According to r2SCAN, tetragonal TiScSb [I4/mmm] has a 3d-projected electron count per Sc site in the occupied bands of 2.0, a DOS-weighted average of E − E_F over occupied Sc 3d states of -1.73 eV, a 3d-projected electron count per Ti site in the occupied bands of 3.0, a DOS-weighted average of E − E_F over occupied Ti 3d states of -1.32 eV, a 5s-projected electron count per Sb site in the occupied bands of 1.5 and a DOS-weighted average of E − E_F over occupied Sb 5s states of -10.20 eV. According to r2SCAN, triclinic IrSrF6 [P-1] has a NN Ir–F separation of 1.92 Å and a NN Sr–F separation of 2.64 Å. At the r²SCAN+rVV10 shifted to the HSE06 gap level, rhombohedral Pu3CeK4S8 [R-3m] shows a refractive index at 589 nm (E ⊥ c) of 2.39 and a n_c(589 nm) of 2.05. At the r2SCAN level, TaNiIrGa [I-4m2] (remark: metallic, and in good metals electrons carry most of the heat) shows a Pugh's ratio B/G of 3.05, a longitudinal sound velocity of 4.80 km/s, a transverse speed of sound of 2.29 km/s, a mean sound speed of 2.58 km/s, a T_D of 317 K and a minimum lattice thermal conductivity of 0.89 W/mK. According to r2SCAN, cubic ZnIrNbMg [F-43m] has a mean Bader charge on magnesium atoms of 1.61 e, a mean Bader charge on niobium atoms of 1.09 e, a mean Bader charge on iridium atoms of -2.35 e and a mean Bader charge on zinc atoms of -0.35 e. At the r2SCAN level, cubic Ga3Mg [Pm-3m] shows an unscreened plasma energy of the conduction electrons of 9.85 eV, a lowest plasmon frequency of 13.69 eV, a plasmonic figure of merit −ε′/ε″ at 633 nm of 2.6, a percentage of solar radiation absorbed by an opaque slab of 11 %, a VLT (10 nm film) of 12 % and an absorptive part ε_2 of the interband dielectric function averaged from 800 to 2500 nm of 96. At the r²SCAN+U level, triclinic Mn3Cr2VP6O24 [P1] shows a site-projected magnetic moment of V of 0.85 μB. According to r2SCAN, tetragonal Rh2WV [P4/mmm] has an elastic constant C11 of 376 GPa, an elastic constant C12 of 275 GPa, an elastic constant C13 of 198 GPa, an elastic constant C33 of 477 GPa, an elastic constant C44 of 157 GPa and an elastic constant C66 of 215 GPa. According to r2SCAN, monoclinic Co3Dy2Ge5 [C2/c] has a NN Co–Ge separation of 2.28 Å and a NN Dy–Ge separation of 2.86 Å. At the r²SCAN+rVV10 level, tetragonal MgYLa2N [P4/mmm] shows a reflectivity for light of wavelength 450 nm of 50 %, a reflectivity for light of wavelength 550 nm of 56 %, a reflectivity for light of wavelength 633 nm of 55 % and a reflectivity for light of wavelength 650 nm of 55 %. According to HSE06, monoclinic NiZnGe2O6 [C2/c] has a calculated electronic band gap of 3.69 eV. At the r2SCAN level, BaCa3Zn3 [R-3m] shows a Zn–Zn nearest-neighbor distance of 2.67 Å, a NN Ca–Zn separation of 3.16 Å and a NN Ba–Zn separation of 3.52 Å. According to HSE06, C12H18N4O6U [P-1] has a calculated electronic band gap of 3.40 eV. According to r2SCAN, tetragonal Sn2InMg2 [P4/mbm] has a calculated E_g^SOC of 0.00 eV. At the r²SCAN+rVV10 level, orthorhombic C4H12Cl4N2Pt [Cmce] shows an electron effective mass of 0.89 m_0. At the r²SCAN + SOC level, orthorhombic KTa3O12Te2 [Pbcm] shows a spin splitting of the valence band of 0.00 meV, a VB spin-splitting coefficient α of 0.00 eV Å, a conduction-electron spin splitting of 0.00 meV and a conduction-band spin-splitting coefficient α of 0.00 eV Å. According to r2SCAN, tetragonal Ga4InCu3Y2 [P-4m2] has an ε″ (interband, 3 eV) of 13 and an ε″ (interband, 5 eV) of 7.5. At the r2SCAN level, orthorhombic Au5Pd6Te [Immm] shows an unscreened plasma energy of the conduction electrons of 4.23 eV, a lowest of the three principal unscreened plasma energies of 3.89 eV, a plasmonic figure of merit −ε′/ε″ at 633 nm of 0.39, a percentage of solar radiation absorbed by an opaque slab of 37 %, a VLT (10 nm film) of 28 % and an energy width ΔE of the hyperbolic window of 0.00 eV. At the r2SCAN level, Mg4CuIn3 [P4/mmm] shows a principal component of the electric field gradient at the copper site of 1.90 ×10²¹ V/m², an electric field gradient asymmetry η at the copper nucleus of 0.00, a Cu quadrupolar coupling constant C_Q (absolute value) of 10.1 MHz and a highest nuclear quadrupole resonance frequency of copper of 5.05 MHz. According to r2SCAN, orthorhombic TiHf2MgN4 [Imma] has a product of resistivity and electron mean free path along the least favourable axis of 13.7 ×10⁻¹⁶ Ω m². According to r2SCAN, Sr2Pd4Ga3Bi [P-4m2] has a bulk modulus K of 83 GPa. At the r2SCAN level, tetragonal Pd3IrCa2Si4 [P-4m2] shows an ε″ (interband, 3 eV) of 7.5 and an ε″ (interband, 5 eV) of 6.3. According to r²SCAN+rVV10, Ca2CdBiSb [Cmc21] has an electron effective mass along the a axis of 0.13 m_0, a m_e* along c of 0.88 m_0 and a m_e* along b of 1.2 m_0. According to r2SCAN, trigonal Cd2LiK3F9 [P-3m1] has a calculated E_CBM − E_VBM in the gapped spin channel of 5.49 eV. At the r2SCAN level, Lu4Ru7Ge6 [Im-3m] shows an elastic constant C11 of 270 GPa, an elastic constant C12 of 113 GPa and an elastic constant C44 of 91.7 GPa. At the r2SCAN level, rhombohedral K2CaC2O6 [R-3m] shows a bulk modulus K of 53 GPa. As measured, K2CaC2O6 (R-3m) has a bulk modulus of 46.9 GPa (single crystal, 295 K, single-crystal and powder synchrotron XRD in a diamond anvil cell). At the r2SCAN level, the 99Ru Mössbauer spectrum of Y12Ru3In2 [I4/mmm] shows a site-averaged isomer shift δ_IS (rel. to Ru metal) of 0.13 mm/s. According to r2SCAN, trigonal Ga2Mn2Si [P-3m1] (remark: metallic, and in good metals electrons carry most of the heat) has an electronic thermal conductivity at 300 K from the Wiedemann–Franz law (PBEsol) of 20 W/mK, a Pugh's ratio B/G of 2.13, a longitudinal sound velocity of 5.36 km/s, a transverse speed of sound of 2.88 km/s, a mean sound speed of 3.22 km/s, a T_D of 394 K and a minimum lattice thermal conductivity of 1.0 W/mK. At the r2SCAN level, triclinic C15H12O2S [P-1] shows a bandgap (r2SCAN, SOC not included) of 3.02 eV. At the r2SCAN level, orthorhombic PtPdGe4 [Pnc2] shows an unscreened plasma energy of the conduction electrons of 3.79 eV, a lowest of the three principal unscreened plasma energies of 3.15 eV, a lowest plasmon frequency of 18.04 eV, a percentage of solar radiation absorbed by an opaque slab of 42 %, a VLT (10 nm film) of 19 % and an energy width ΔE of the hyperbolic window of 0.00 eV. According to r²SCAN+rVV10 shifted to the HSE06 gap, Gd3UO4Br4 [Amm2] has a long-wavelength index of refraction of 2.09, an ε_inf of 4.38, a refractive index at 589 nm of 2.23, a Δn (long-wavelength limit) of 0.119, a birefringence value (Δn) at λ = 589 nm of 0.225 and a direct absorption onset at α = 1 μm⁻¹ of 2.32 eV. According to r2SCAN, orthorhombic PtNi2Y2 [Immm] has an unscreened plasma energy of the conduction electrons of 3.68 eV, a lowest of the three principal unscreened plasma energies of 3.19 eV, a lowest plasmon frequency of 11.58 eV, a plasmonic figure of merit −ε′/ε″ at 633 nm of 0.03, a percentage of solar radiation absorbed by an opaque slab of 42 % and a VLT (10 nm film) of 23 %.